Calculated properties

diffusion Monte Carlo on cohesion (with LDA's fixed nodes, against r2SCAN) predicts that Ca$_2$As$_3$ [P2/c, #13] has a DMC correction to the cohesive energy of -0.17 eV per atom.

r2SCAN+DMFT at 600 K with a fixed double counting predicts that TiIrZn [P-3m1] has a relative DMFT spectral weight of the magnetic ions at the poorer gap edge (taken as 0 for no gap or a gap set by a wide band) of 0.00 %.

G₀W₀@r2SCAN gives chalcopyrite CdSiAs2 [I-42d] (start: r²SCAN) a min. E$_g$^dir (G0W0, r2SCAN start) of 1.57 eV and a minimum direct gap minus fundamental gap from G0W0 on top of r2SCAN of 0.00 eV. In experiments on CdSiAs2 (I-42d), the band gap is 1.55 eV.

DFT-r2SCAN predicts that Pt2DySi2 [I4/mmm, tetragonal] (remark: 4f moments left out) has a magnetic moment per atom of 0.00 μB/atom.

DFT-HSE06 predicts that CaMg3(CO3)4 [R32] has a calculated smallest valence-to-conduction band separation at the same k-point of 7.07 eV.

DFT-r2SCAN gives LiAs [P2$_1$/c, #14] a calculated E$_g$ of 0.72 eV.

DFT-r2SCAN predicts that the (100) surface of Cu2VO5 [Pnnm] has a surface energy of 0.52 J m⁻².

DFT-r2SCAN gives CaAg [Cmcm, #63] an elastic shear modulus of 15 GPa and a Young's modulus (Y) of 40 GPa.

r2SCAN+rVV10 predicts that Cu2MgSiTe3S [Cm] has a ΔH$_f$ of -0.42 eV per atom.

DFT-HSE06 predicts that Cu$_6$I$_5$Br [Cm, #8] has a calculated smallest valence-to-conduction band separation at the same k-point of 2.56 eV and a calculated SOC-corrected band gap of 2.36 eV.

DFT-r2SCAN gives La$_4$Zn$_2$O [Pbam, #55] (remark: the magnetic order is undecided) a highest magnetic moment on any atom of 0.09 Bohr magnetons, a magnetisation μ$_{0M}$ of 0.00 T, a magnitude of the spin polarization at the Fermi level of 5 % and a magnetic energy difference ΔE = E$_{other}$ − E$_{FM}$ (lowest-energy other order) of -13 meV per magnetic atom.

DFT-r2SCAN gives Fe$_6$Ga [C2/m, #12] a magnetic moment per atom of 2.19 μB/atom.

r2SCAN+U predicts that CaFeO(AsO$_4$) [P2$_1$2$_1$2$_1$, #19] has a bulk modulus of 79 GPa.

r2SCAN+rVV10 gives Mg2ZnTe3 [Cc] a volume per atom of 31.6 A^3/atom.

DFT-HSE06 predicts that AgGaTe2 [I-42d] has a calculated smallest valence-to-conduction band separation at the same k-point of 1.25 eV. In experiments on it, the band gap is 1.32 eV.

DFT-r2SCAN predicts that a (02$\bar{2}$1) slab of CaBeO$_2$ [P3$_1$21, #152] has a surface energy of 1.42 J m⁻².

DFT-r2SCAN predicts that Sr2OI2 [Ibam] has an elastic shear modulus of 10 GPa and a Young's modulus (Y) of 28 GPa.

AFQMC on cohesion (with the RPA's size correction) predicts that wolframite-type ScNbO4 [P2/c] has an auxiliary-field QMC cohesive energy E$_{coh}$ of 7.03 eV per atom and a correlation fraction of the cohesive energy (E$_{coh}$^corr/E$_{coh}$) of 36 %.

DFT-r2SCAN gives Ca$_2$AgZn$_3$ [Cm, #8] a crystallographic density D$_x$ of 5.02 g/cm³, an energy above the convex hull of competing phases of 1 meV per atom, a cohesive energy of 2.22 eV per atom and a density of states at the Fermi level of 0.55 per eV per atom.

DFT-r2SCAN gives Ag3PS4 [Pmn21] an elastic shear modulus of 11 GPa and a Young's modulus (Y) of 32 GPa.

HSE06 fit to orders, Monte Carlo predicts that Ba$_3$FeNb$_2$O$_9$ [P$\bar{3}$m1, #164] (remark: classical, and 6.2 K with the quantum factor) has an antiferromagnetic ordering temperature T_N by HSE06 total-energy mapping of 4 K.

r2SCAN+U gives CaLaCrTiO$_6$ [Pc, #7] a ΔH$_f$ of -3.33 eV per atom.

DFT-r2SCAN predicts that Nb$_4$BeC$_2$ [Cmcm, #63] has an elastic shear modulus of 127 GPa and a Young's modulus (Y) of 322 GPa.

DFT-r2SCAN predicts that a (150) slab of Zr$_2$CuGeSi$_3$ [Cmcm, #63] has a surface energy of 1.72 J m⁻².

DFT-r2SCAN predicts that ZnBeGe$_2$N$_4$ [I$\bar{4}$2m, #121] has a magnetic moment per atom of 0.00 μB/atom.

DFT-PBEsol gives the (001) surface of Zr3Cr2Ga6 [Pmmn] a surface energy of 2.04 J m⁻².

DFT-r2SCAN gives beta-VTeO4 [P21/c] (remark: the magnetic order is undecided) a magnetic moment per atom of 0.17 μB/atom.

DFT-HSE06 gives ScSbTe [Pnma, #62] a calculated E$_g$ of 0.27 eV.

DFT-r2SCAN gives YNiIn$_2$ [Cmcm, #63] a crystallographic density D$_x$ of 7.61 g/cm³, an energy above the convex hull of competing phases of -23 meV per atom, a cohesive energy of 3.93 eV per atom and a density of states at the Fermi level of 0.41 per eV per atom.

r2SCAN+U+rVV10 predicts that Mn3Sb5O9I3 [P-1] has a bulk modulus of 24 GPa.

DFT-HSE06 gives CsK$_2$Ag$_3$As$_2$ [R$\bar{3}$m, #166] a calculated smallest valence-to-conduction band separation at the same k-point of 1.65 eV.

r2SCAN+rVV10 gives Ag$_2$CdSiSe$_4$ [I$\bar{4}$2m, #121] a crystallographic density D$_x$ of 5.52 g/cm³, an energy above the convex hull of competing phases of 30 meV per atom and a cohesive energy of 3.32 eV per atom.